| compound | symmetry | system | observed | theory | volume [Å³/atom] |
|---|---|---|---|---|---|
| Ga3AlP4 | P3m1 | - | - | DFT-LDA | 20 |
| akimotoite (MgSiO3) | R-3 | - | volume = 8.75 Å³/atom (diffraction) | PET-OMAD-S (machine-learned potential) | 9 |
| YInN2 | P21/m | +3% biaxial strain in the (010) plane | - | r²SCAN | 14 |
| BaPbPBr | Pmm2 | - | - | TPSS | 46 |
| monoclinic AlGaIn2O6 | #8 | - | - | MACE-MPA-0 (machine-learned potential) | 12 |
| TiGe2O6 | C2 | -3% uniaxial strain along [001] | - | GGA-PBEsol | 15 |
| simple cubic Bi | Pm-3m | - | Bi (R-3m): volume = 35.39 Å³/atom (diffraction) | PET-MAD-S 1.6 (machine-learned potential) | 34 |
| tetragonal AlAuNa2Cl6 | #123 | - | - | DFT-LDA | 24 |
| tetragonal Pd2SrAs2 | #139 | at 8 GPa | - | DFT-LDA | 18 |
| monoclinic Cd3SSeTe | #9 | - | - | Stillinger-Weber (force field) | 29 |
| Ti3NbCo8 | R3m | -3% biaxial strain in the (11-20) plane | - | MACE-MPA-0 (machine-learned potential) | 12 |
| tetragonal Bi2GdO4I | #123 | at 2 GPa | Bi2GdO4I (P4/mmm) at ambient pressure: volume = 18.45 Å³/atom (diffraction) | GGA-PBEsol | 18 |
| orthorhombic dicobalt germanide | #62 | -2% biaxial strain in the (010) plane | - | GGA-PBEsol | 11 |
| Ba2AgSb | Fm-3m | - | - | GGA-PBEsol | 35 |
| rhombohedral Co3MnLi4O8 | #166 | -2% biaxial strain in the (0001) plane | - | GGA-PBE | 8 |
| cubic TaGe | #216 | - | - | LAK | 26 |